Q: What does SevenNet-0 (machine-learned potential) give for monoclinic AlGaIn6N6P2 (No. 8)?
A: The volume is 17.0 Å³/atom.

Task: estimate the MS2 result for rock-salt columbium carbide (No. 225).
Answer: computed band gap 0.00 eV
In the lab, it shows a band gap of 0 eV (a metal, no gap).